{"formula": "ordered In0.5Al0.5N", "sg": "P3m1, trigonal", "case": "-0.5% biaxial strain parallel to (0001)", "xc": "PBEsol", "harmonic mean of the directional hole effective masses [m_0]": 0.400, "strain energy per atom [meV per atom]": 0.689, "avg. in-plane stress (+ = tension) [GPa]": -1.611}
{"formula": "HfNbO4", "sg": "Pmmn", "xc": "MACE-MPA-0 (machine-learned potential)", "heat of formation [eV atom⁻¹]": -3.08}
{"formula": "BiS2Tl", "sg": "R-3m, rhombohedral", "experiment": "volume 26.59 Å³/atom (295 K, diffraction)", "xc": "LDA", "volume [Å^3/atom]": 25.7}
{"formula": "LuPt5", "sg": "P6/mmm, hexagonal", "xc": "PET-OMat-S (machine-learned potential)", "second-order elastic constant C44 [GPa]": 68.01, "Poisson's ratio (Voigt–Reuss–Hill average)": 0.333, "longitudinal wave velocity of the polycrystalline aggregate [km s⁻¹]": 3.992, "polycrystalline transverse sound velocity [km s⁻¹]": 1.996, "elastic-constant Debye temperature T_D [K]": 253.6}
{"formula": "As2BeSn", "sg": "R3m, rhombohedral", "xc": "PBEsol", "lattice parameter along the a axis [Å]": 3.956, "cell length c [Å]": 19.52, "ρ_calc [g/cc]": 5.227, "mean NN distance [Å]": 2.378}
{"formula": "BiCl6Cs3", "sg": "Fm-3m, cubic", "experiment": "BiCl6Cs3 (C2/c): density 3.64 g/cm³ (298 K)", "xc": "PBEsol", "ρ_calc [g/cc]": 3.359, "mean NN distance [Å]": 3.034, "lattice parameter along the a axis [Å]": 11.75, "mean Bi-site bond distance (CN = 6) [Å]": 2.690}
{"formula": "open-framework Si (Si24)", "sg": "Cmcm", "case": "-3% biaxial strain in the (100) plane", "experiment": "unstrained Si (phase not stated): electron mass 0.19 m_e (lowest value of the anisotropic mass)", "xc": "GFN1-xTB (tight binding)", "remark": "doubtful: the gap is so narrow that the bands may be inverted", "electron band mass [m_0]": 0.48}
{"formula": "HTaV", "sg": "Cm, monoclinic", "case": "+1.5% biaxial (001) strain at constant perpendicular cell length", "xc": "rSCAN", "mean density of states in a window of roughly ±0.2 eV centred on E_F [states/eV per atom]": 0.614, "mean Fermi speed [10⁵ m/s]": 4.483}
{"formula": "Ag6AlZn", "sg": "P4/mmm, tetragonal", "xc": "PET-OMAD-S (machine-learned potential)", "second-order elastic constant C44 [GPa]": 48.43}
{"formula": "ordered Hf0.5Ti0.5Si", "sg": "P2_1/m, monoclinic", "case": "applied [010]–[100] shear of +1.12%", "xc": "PBE", "calculated band gap E_g [eV]": 0.00}
{"formula": "GaSi", "sg": "P6_3mc, hexagonal", "case": "pressurized to 2 GPa", "xc": "PBEsol", "volume [Å^3/atom]": 20.2}
{"formula": "Al6Co7Ti4", "sg": "Im-3m, cubic", "xc": "MACE-MPA-0 (machine-learned potential)", "volume [Å^3/atom]": 13.5}
{"formula": "Pd2Co3", "sg": "R-3m", "case": "+1.6% biaxial strain in the (001) plane", "xc": "MEAM (force field)", "strain energy per atom [meV per atom]": 6.265, "avg. in-plane stress (+ = tension) [GPa]": 4.729}
{"formula": "MoRu3", "sg": "Pm-3m, cubic", "xc": "MACE-MPA-0 (machine-learned potential)", "longitudinal wave velocity of the polycrystalline aggregate [km s⁻¹]": 6.700, "polycrystalline transverse sound velocity [km s⁻¹]": 3.824, "elastic-constant Debye temperature T_D [K]": 519.2}
{"formula": "Al2Ga2N3Sb", "sg": "Pm, monoclinic", "xc": "PET-MAD-S 1.6 (machine-learned potential)", "volume [Å^3/atom]": 14.7}
{"formula": "GeIn2O7Si", "sg": "Cm, monoclinic", "xc": "SevenNet-l3i5 (machine-learned potential)", "heat of formation [eV atom⁻¹]": -1.94}
{"formula": "N2NbPTa2", "sg": "Pm, monoclinic", "xc": "revTPSS", "calculated band gap E_g [eV]": 0.00}
{"formula": "AlGa3In2P6", "sg": "Cm, monoclinic", "xc": "PBEsol", "harmonic mean of the directional hole effective masses [m_0]": 0.268}
{"formula": "PtCoSi4", "sg": "R-3m", "case": "at 10 GPa", "xc": "PET-OMAD-S (machine-learned potential)", "volume [Å^3/atom]": 13.3}
{"formula": "demicheleite-(Cl) (BiClS)", "xc": "PBE+D3(BJ)", "longest S bond length in the first coordination shell [Å]": 2.716}
{"formula": "S2W", "case": "two-dimensional (2D) nanosheet, ε = +4.5% along the shortest lattice translation, zero transverse strain", "xc": "Stillinger-Weber (force field)", "strain energy per atom [meV per atom]": 21.32, "σ_2D (uniaxial, tensile positive) [N/m]": 5.157}
{"formula": "HfO6RuSr2", "sg": "P4/mmm, tetragonal", "case": "-1.5% biaxial strain parallel to (110)", "xc": "PBE", "strain perpendicular to the (110) plane [%]": 0.712}
{"formula": "Se2Zr", "sg": "P2_1/c, monoclinic", "xc": "LDA", "volume [Å^3/atom]": 22.2}
{"formula": "ordered PtS0.5Se1.5", "sg": "P-3m1, trigonal", "case": "P-3m1 ordering, 12% unlike pairs", "xc": "r2SCAN", "mean density of states in a window of roughly ±0.4 eV centred on E_F [states/eV per atom]": 0.183}